Calculated properties

In (space group Pm-3m) was studied in PBE (remark: doubtful), where its volume equals 29 Å³ per atom. In experiments on In (I4/mmm), the volume is 26.14 Å³/atom (diffraction).
Within PBEsol, ordered Hg<sub>0.5</sub>Cd<sub>0.5</sub>S<sub>0.5</sub>Te<sub>0.5</sub> (space group R3m, rhombohedral) (+0.75% (10-10) biaxial strain) is found to have an energy relative to the unstrained cell of 0.506 meV/atom and a mean in-plane stress, positive in tension of 0.470 GPa.
Mg<sub>4</sub>MnO<sub>5</sub> (space group I4/mmm, tetragonal) was studied in MACE-MPA-0 (machine-learned potential), where its bulk modulus equals 138 GPa.
ordered SnZr<sub>0.5</sub>Hf<sub>0.5</sub>O<sub>3</sub> (space group P4/mmm, tetragonal) was studied in mBJ (remark: doubtful), where its mean electron effective mass equals 0.32 electron masses.
NaYZr<sub>2</sub>O<sub>6</sub> (space group Amm2, orthorhombic) (input structure: Amm2 (No. 38)) was studied in revPBE (remark: doubtful: it includes the strain energy of another functional's geometry), where its formation energy equals -3.0 eV per atom.
Within r2SCAN, ZrW<sub>3</sub>TiC<sub>5</sub> (space group R3m, rhombohedral) (biaxially strained by +2.4% in the (0001) plane, cell otherwise fixed) is found to have a calculated band gap of 0.0 eV.
Within r2SCAN, ordered Sn<sub>0.1</sub>Si<sub>0.4</sub>Ge<sub>0.5</sub> (space group I-4, tetragonal) (+1% strain along [001], no Poisson relaxation) is found to have a mean electron effective mass of 0.26 electron masses.
NiIn<sub>4</sub> (space group Ccce, orthorhombic) (+2% (001) biaxial strain) was studied in PBE, where its volume equals 25 Å³ per atom.
BAs (space group P-6m2, hexagonal) was studied in GFN1-xTB (tight binding) (remark: without LO-TO splitting), where its highest zone-center phonon frequency equals 867 cm⁻¹. Measurements on BAs (zinc blende, F-43m) find a highest zone-centre phonon of 698 cm⁻¹ (single crystal, 294 K, Raman spectroscopy).
Within MACE-MPA-0 (machine-learned potential), YInGa2O6 (space group P-3m1) (remark: without LO-TO splitting) is found to have a highest zone-center phonon frequency of 671 cm⁻¹.
Within LDA, a sheet of TlI (+1% equibiaxial in-plane strain) (remark: without LO-TO splitting) is found to have a highest zone-center phonon frequency of 95 cm⁻¹.
Within MACE-MPA-0 (machine-learned potential), ZrWTi<sub>2</sub>C<sub>4</sub> (space group R-3m, rhombohedral) is found to have a volume of 11 Å³ per atom.
Within MACE-MPA-0 (machine-learned potential), SrAl<sub>2</sub>SnO<sub>6</sub> (space group R32, rhombohedral) is found to have a formation energy of -2.5 eV per atom.
bcc Tl was studied in PBE, where its Poisson's ratio (Hill average) equals 0.401, its longitudinal speed of sound in a polycrystal equals 1.766 km/s, its transverse speed of sound in a polycrystal equals 0.718 km/s and its elastic Debye temperature equals 76.72 K. Experimentally, Tl (P63/mmc) has a transverse speed of sound of 480 m/s and a Debye temperature of 96 K (moderate-temperature value). Experimentally, Tl (hcp, P63/mmc) has a Poisson's ratio of 0.46 and a longitudinal speed of sound of 1630 m/s.
GaAlNAs (space group Pmm2, orthorhombic) was studied in TPSS, where its density of states at the Fermi level equals 0.174 states/eV per atom and its mean Fermi velocity equals 4.260 10⁵ m/s.
Within PBE, Sn<sub>3</sub>STe<sub>2</sub> (space group P3m1, trigonal) (P3m1 ordered phase, 17% dissimilar pairs) is found to have a formation energy of -0.3 eV per atom.